First-principles data

Compound	Space group	measured	Method	Remark	Volume [Å³ per atom]
monoclinic B$_{6}$HfTa$_{4}$	P2/m	-	DFT (PBEsol)	-	10.7
rhombohedral ordered ZrSe$_{0.25}$S$_{1.75}$	R3m	-	HSE06 hybrid DFT	-	24.0
orthorhombic AlCCo$_{2}$Y	Cmcm	-	r2SCAN meta-GGA	-	13.6
monoclinic ordered PbS$_{0.25}$Se$_{0.5}$Te$_{0.25}$	C2/m	-	PET-MAD-S 1.6 (machine-learned potential)	-	30.2
trigonal BaHInSn	P3m1	-	PET-OMAD-S (machine-learned potential)	-	25.6
orthorhombic CuFePd$_{3}$	Cmcm	-	r2SCAN meta-GGA	-	13.8
orthorhombic Ba$_{3}$Bi$_{2}$LiNa$_{2}$Sb	Amm2	-	MACE-MPA-0 (machine-learned potential)	-	36.0
orthorhombic Co$_{4}$Ni$_{2}$TiW	Pmm2	-	DFT (PBEsol)	-	11.2
H4NF	P-43m	H4NF (P63mc): volume 10.17 Å³/atom (diffraction)	MS2	-	5.7
monoclinic FeGaRu	Pm	-	r2SCAN meta-GGA	-	13.4
V2W	C2/m	-	r2SCAN meta-GGA	-	14.2
orthorhombic ordered Sb$_{2}$Se$_{1.5}$Te$_{1.5}$	Immm	-	DFT (PBEsol)	-	27.9
tetragonal AlRu$_{4}$Ti$_{5}$	P4/mmm	-	r2SCAN meta-GGA	-	14.7
tetragonal FMnRaSb	P4/nmm	-	DFT (PBEsol)	not the ground state	24.5
orthorhombic Al$_{3}$Ge$_{2}$La$_{2}$LuNi	Amm2	-	r2SCAN meta-GGA	-	21.0
hexagonal AgF (argentous fluoride)	P6$_{3}$/mmc	AgF (Fm-3m): volume 14.89 Å³/atom (diffraction)	r2SCAN+SOC	-	14.2